{"compound": "tetragonal MoSn₄", "space_group": "I-42m, No. 121", "method": "optPBE-vdW", "remark": "doubtful: it includes the strain energy of another functional's geometry", "heat of formation [eV atom⁻¹]": 0.18}
{"compound": "hcp Zn", "method": "PBEsol", "volume per atom [Å³/atom]": 14.2, "measured": "volume = 15.21 Å³/atom (diffraction)"}